According to MACE-MPA-0 (machine-learned potential), Co4Ni4As3P [No. 107] has a cell volume per atom of 12 Å³/atom.
According to MACE-MPA-0 (machine-learned potential), L12 TiCo3 [Pm-3m] (-3.6% biaxial strain in the (111) plane) has a cell volume per atom of 11 Å³/atom. Experiment gives unstrained TiCo3 (Pm-3m) a volume of 11.38 Å³/atom (diffraction).